{"formula": "Sc3Co2Si4", "sg": "C2/m, #12", "xc": "r2SCAN", "lattice constant a [Å]": 9.898, "lattice constant b [Å]": 3.905, "lattice constant c [Å]": 7.459, "density [g/cm³]": 4.408, "mean distance to the nearest neighbour [Å]": 2.405, "β of the conventional cell [°]": 107.4}
{"formula": "InGa3As3Sb", "sg": "Amm2, #38", "xc": "r2SCAN", "lattice constant a [Å]": 4.166, "lattice constant b [Å]": 8.344, "lattice constant c [Å]": 11.79}
{"formula": "AgAlS2", "sg": "P3m1", "case": "Na substituting for Ag, 1 in 9", "xc": "r2SCAN", "lattice constant a [Å]": 3.523, "lattice constant c [Å]": 6.883, "mean distance from the doped site to its 4 nearest neighbours [Å]": 2.671, "change in volume per atom [%]": 0.790}
{"formula": "L12 Pt3In", "sg": "Pm-3m, #221", "case": "arsenic-for-indium substitution, 12.5% As-doped", "xc": "r2SCAN", "lattice constant a [Å]": 4.007, "mean distance from the doped site to its 12 nearest neighbours [Å]": 2.817, "change in volume per atom [%]": -0.546}
{"formula": "Ca4As2BrI", "sg": "R-3m, #166", "xc": "HSE06", "lattice constant a [Å]": 4.362, "lattice constant c [Å]": 43.66, "density [g/cm³]": 3.578, "mean distance to the nearest neighbour [Å]": 3.014, "mean distance from Br to its 6 nearest neighbours [Å]": 3.260}
{"formula": "Ta13Nb3", "sg": "Amm2", "xc": "r2SCAN", "lattice constant a [Å]": 6.610, "lattice constant b [Å]": 9.352, "lattice constant c [Å]": 9.353}
{"formula": "Ga5BAs6", "sg": "P1, #1", "case": "sulfur-for-arsenic substitution (site 5 of 6), 1/24 substitution", "xc": "r2SCAN", "lattice constant a [Å]": 3.954, "lattice constant b [Å]": 6.778, "lattice constant c [Å]": 10.28, "mean distance from the doped site to its 4 nearest neighbours [Å]": 2.556, "change in volume per atom [%]": 0.731}
{"formula": "ErTiGe", "case": "thin (001)-oriented layer, slab thickness of about 8 Å", "xc": "PBEsol", "lattice constant a [Å]": 4.004, "mean distance to the nearest neighbour [Å]": 2.784, "height between the outermost atoms [Å]": 5.154}
{"formula": "Ge3ZnO4", "sg": "Pm, #6", "xc": "rVV10", "remark": "doubtful", "lattice constant a [Å]": 4.447}
{"formula": "RbFeSe2", "sg": "C2/c, #15", "xc": "r2SCAN", "lattice constant a [Å]": 7.517, "lattice constant b [Å]": 12.21, "lattice constant c [Å]": 5.712, "experiment": "a = 7.476, b = 12.1, c = 5.666 Å (295 K, powder X-ray diffraction, on the paper's own axes)"}
{"formula": "Al6As5Sb", "sg": "C222, #21", "xc": "r2SCAN", "lattice constant a [Å]": 5.757, "lattice constant b [Å]": 17.29, "lattice constant c [Å]": 5.759}
{"formula": "delafossite CuGaO2", "sg": "R-3m, #166", "xc": "r2SCAN", "lattice constant a [Å]": 2.966, "lattice constant c [Å]": 17.15, "density [g/cm³]": 6.302, "mean distance to the nearest neighbour [Å]": 1.884, "shortest distance between two atoms [Å]": 1.850, "experiment": "a = 2.98, c = 17.1 Å (delafossite), density 6.034 g/cm³ (X-ray)"}
{"formula": "Ba2PoMnO6", "sg": "Fm-3m, #225", "xc": "r2SCAN", "remark": "not the ground state", "lattice constant a [Å]": 8.268, "density [g/cm³]": 7.458, "mean distance to the nearest neighbour [Å]": 2.159, "shortest distance between two atoms [Å]": 1.933}
{"formula": "YZr2Co9", "sg": "R3m", "xc": "PBEsol", "lattice constant a [Å]": 4.775, "lattice constant c [Å]": 23.84}
{"formula": "MnCu2TeO6", "sg": "R3, #146", "xc": "PBEsol", "remark": "doubtful", "lattice constant a [Å]": 5.218, "lattice constant c [Å]": 13.56}
{"formula": "ScBi2S4Cl", "sg": "C2/m, #12", "xc": "PBEsol", "lattice constant a [Å]": 12.24, "lattice constant b [Å]": 3.832, "lattice constant c [Å]": 8.377, "density [g/cm³]": 5.845, "mean distance to the nearest neighbour [Å]": 2.658, "β of the conventional cell [°]": 115.0}
{"formula": "ordered Mg2.5Zn0.5Ga2", "sg": "P4/mmm, #123", "xc": "r2SCAN", "lattice constant a [Å]": 3.288, "lattice constant c [Å]": 16.99}
{"formula": "LuTaO4", "sg": "P21/c, #14", "case": "niobium-for-tantalum substitution, 1/8 substitution", "xc": "r2SCAN", "lattice constant a [Å]": 7.471, "lattice constant b [Å]": 5.240, "lattice constant c [Å]": 7.484, "mean distance from the doped site to its 6 nearest neighbours [Å]": 1.994, "change in volume per atom [%]": -0.110}
{"formula": "Ba5Al5Si", "sg": "P-6m2, #187", "xc": "r2SCAN", "lattice constant a [Å]": 6.013, "lattice constant c [Å]": 11.05}
{"formula": "Zn2SiO4-II", "xc": "HSE06", "lattice constant a [Å]": 7.030, "lattice constant c [Å]": 6.471, "experiment": "a = 7.007, c = 6.464 Å (diffraction structure refinement)"}
{"formula": "HfTi3C2N2", "sg": "P4/mmm, #123", "xc": "r2SCAN", "lattice constant a [Å]": 4.389, "lattice constant c [Å]": 4.348}
{"formula": "CaGaAlS4", "sg": "Cmcm, #63", "xc": "PBEsol", "lattice constant a [Å]": 7.478, "lattice constant b [Å]": 11.27, "lattice constant c [Å]": 7.431}
{"formula": "A15 Nb3Ir", "case": "hafnium-for-iridium substitution, 1/8 substitution", "xc": "r2SCAN", "lattice constant a [Å]": 5.172, "mean distance from the doped site to its 12 nearest neighbours [Å]": 2.932, "change in volume per atom [%]": 1.275}
{"formula": "zinc-blende BeSe", "case": "silver-for-beryllium substitution, 1/27 substitution", "xc": "r2SCAN", "lattice constant a [Å]": 5.193, "mean distance from the doped site to its 4 nearest neighbours [Å]": 2.502, "change in volume per atom [%]": 1.738}
{"formula": "ordered Ge0.4Si0.6", "sg": "Imma, #74", "xc": "r2SCAN", "lattice constant a [Å]": 3.910, "lattice constant b [Å]": 3.912, "lattice constant c [Å]": 27.57}
{"formula": "BaCu4As2", "sg": "R-3m, #166", "case": "sulfur-for-arsenic substitution, 1/8 substitution", "xc": "r2SCAN", "lattice constant a [Å]": 4.170, "lattice constant c [Å]": 24.76, "mean distance from the doped site to its 7 nearest neighbours [Å]": 2.688, "change in volume per atom [%]": -0.653}
{"formula": "CsClF2", "sg": "R-3m, #166", "case": "sulfur-for-chlorine substitution, 1/8 substitution", "xc": "r2SCAN", "lattice constant a [Å]": 5.023, "lattice constant c [Å]": 16.25, "mean distance from the doped site to its 2 nearest neighbours [Å]": 1.836, "change in volume per atom [%]": -0.423}
{"formula": "Cu4ZnAl", "sg": "C2/m, #12", "case": "gallium-for-zinc substitution, 1/6 substitution", "xc": "r2SCAN", "lattice constant a [Å]": 8.331, "lattice constant b [Å]": 3.443, "lattice constant c [Å]": 5.400, "mean distance from the doped site to its 12 nearest neighbours [Å]": 2.599, "change in volume per atom [%]": 0.267}
{"formula": "Pd2InGa", "sg": "P63/mmc", "xc": "r2SCAN", "lattice constant a [Å]": 4.181, "lattice constant c [Å]": 9.060}
{"formula": "TaIrRh", "sg": "P63/mmc, #194", "xc": "r2SCAN", "lattice constant a [Å]": 4.390, "lattice constant c [Å]": 5.458, "density [g/cm³]": 17.36, "mean distance to the nearest neighbour [Å]": 2.599, "shortest distance between two atoms [Å]": 2.534}
{"formula": "ScSnO2", "sg": "R-3m", "case": "As substituting for Sn, 1 in 7", "xc": "r2SCAN", "lattice constant a [Å]": 3.197, "lattice constant c [Å]": 19.93, "mean distance from the doped site to its 2 nearest neighbours [Å]": 2.185, "change in volume per atom [%]": -1.098}
{"formula": "InAl2As2Sb", "sg": "Pm, #6", "case": "titanium-for-indium substitution (next to 3 As and 1 Sb), 1/4 substitution", "xc": "r2SCAN", "lattice constant a [Å]": 7.236, "lattice constant b [Å]": 4.203, "lattice constant c [Å]": 10.40, "mean distance from the doped site to its 4 nearest neighbours [Å]": 2.575, "change in volume per atom [%]": -1.340}